Crystal; Space group; Case; Method; Remark; Result; measured
trigonal CuSc₂AlO₅; P3m1; -; B3LYP; -; "computed minimum direct band gap 1.948 eV; median optical excitation energy 9.593 eV"; -
trigonal YScAu₂Ge₂; P3m1; -; RPA@r²SCAN; -; enthalpy of formation -0.8 eV atom⁻¹; -
cubic CsKUBr₆; F4̄3m; +1.5% biaxial strain in the (111) plane; HSE03; doubtful: the cells may be in different spin or electronic states, so their differences needn't come from the stated change; max. atomic spin moment ms 2.043 μB; -
rhombohedral SrCr₄Se₈; R3̄m; no spin; MN15-L; -; density of states within about 0.4 eV of the Fermi energy 1.352 states/eV per atom; -
rhombohedral LaScO₃ (lanthanum scandate); R3̄c; -; r2SCAN; -; conduction-band effective mass 1.20 m_0; -
orthorhombic ScSiSe₃; Cmc2₁; on the lattice of ScGeSe3; r²SCAN+rVV10; -; density of states within about 0.2 eV of the Fermi energy 0.203 states/eV per atom; -
RuCo8; I4/mmm; -; PBEsol; -; V/N 11 Å³ per atom; -
trigonal ordered SrCd₀.₅Zn₀.₅OTe; P3m1; -; vdW-DF-cx; -; hole effective mass mh* harmonically averaged over directions 0.329 m_0; -
cubic NbMnRhAl; F4̄3m; -; PBEsol; -; frequency of the lowest Γ-point optical mode (negative values denote imaginary frequencies) 203.2 1/cm; -
In2GeS4; I-4m2; at 4 GPa; PBEsol; -; density of states within about 0.2 eV of the Fermi energy 0.176 states/eV per atom; -
tetragonal Ru₂CoAl; P4/mmm; -; PBEsol; -; frequency of the lowest Γ-point optical mode (negative values denote imaginary frequencies) 74.24 1/cm; -
cubic NaSrHfNbO₆; F4̄3m; +1% biaxial strain in the (001) plane; r2SCAN; -; "strain-induced change in total energy 3.253 meV atom⁻¹; avg. in-plane stress (+ = tension) 4.203 GPa"; -
HfTiZr2O2; Cm; -; PBEsol; -; V/N 15 Å³ per atom; -
trigonal B₄P₂AsSb; P3m1; -; HSE12; -; "computed minimum direct band gap 1.967 eV; median optical excitation energy 6.612 eV"; -
SrFeCr2O8; P-3m1; -2% uniaxial strain along [11-20]; HSE12s; -; max. atomic spin moment ms 4.251 μB; -
orthorhombic MnPdP; Pmmn; spins 90° spiral; LDA; -; V/N 12 Å³ per atom; -
tetragonal YPd₂Ge₂; P4/nmm; -; r2SCAN; -; "ρ 8.098 g/cc; mean nearest-neighbour distance 2.618 Å; a-axis lattice constant 4.232 Å; c 10.23 Å; mean radius of the first coordination shell around the palladium site 2.499 Å"; -
SrMoO3; Imma; +1.6% biaxial strain in the (001) plane, other dimensions held; EV93; -; density of states within about 0.4 eV of the Fermi energy 0.413 states/eV per atom; -
V6CrGe; Pm-3; at 6 GPa; r2SCAN; -; density of states within about 0.2 eV of the Fermi energy 0.750 states/eV per atom; -
tetragonal Ni₈Cd; I4/mmm; -; SCAN+rVV10; -; magnetic moment per atom 0.6 μB per atom; -
monoclinic SiMnSe₄; C2/m; on the lattice of TiMnSe4; optPBE-vdW; -; magnetic moment per atom 0.5 μB per atom; -
hexagonal CsCoCl₃ (cesium cobalt trichloride); P6₃/mmc; +2.25% biaxial strain in the (0001) plane; TPSS; -; magnetic moment per atom 0.6 μB per atom; -
C4Cl4S3; P-1; at 1.5 GPa; HSE06+D3(BJ); -; V/N 19 Å³ per atom; C4Cl4S3 (P-1) at ambient pressure: volume 21.18 Å³/atom (180 K, diffraction)
trigonal ordered W₀.₅Mo₀.₅AsBr; P3m1; -1% biaxial strain in the (0001) plane; PET-MAD-S 1.6+D3(BJ) (machine-learned potential); -; "strain-induced change in total energy 2.904 meV atom⁻¹; avg. in-plane stress (+ = tension) -2.260 GPa"; -
YLuAl2O6; P-3m1; -1% uniaxial strain along [1-100]; r2SCAN; -; "hole effective mass mh* harmonically averaged over directions 1.282 m_0; strain-induced change in total energy 0.773 meV atom⁻¹; uniaxial tensile stress (negative in compression) -1.886 GPa"; -
6H-silicon carbide; P6₃mc; -; HSE06; -; incompressibility 233 GPa; bulk modulus 215 GPa (6H, single crystal)
monoclinic FeAsP; P2/m; -; B1WC; -; computed minimum direct band gap 1.641 eV; -
Zr3TiO8; I-42m; -0.8% biaxial strain in the (001) plane; HLE17; -; conduction-band effective mass 3.46 m_0; -
rhombohedral K₂InBiI₆; R3; -; HSE06; -; computed band gap 1.9 eV; -
monoclinic BaZrTiO₅; C2/c; -; r2SCAN; -; "ρ 4.747 g/cc; mean nearest-neighbour distance 1.971 Å; a-axis lattice constant 7.269 Å; lattice parameter b 9.713 Å; c 7.719 Å; lattice angle β of the conventional cell 113.8 degrees"; -
orthorhombic Mg₂ZnSb₂; Ibam; -; r2SCAN; -; density of states within about 0.2 eV of the Fermi energy 0.120 states/eV per atom; -
rhombohedral ZnSnCl₆; R3̄; -; HSE06; -; "a-axis lattice constant 6.234 Å; c 16.82 Å; ρ 3.491 g/cc; mean nearest-neighbour distance 2.458 Å"; -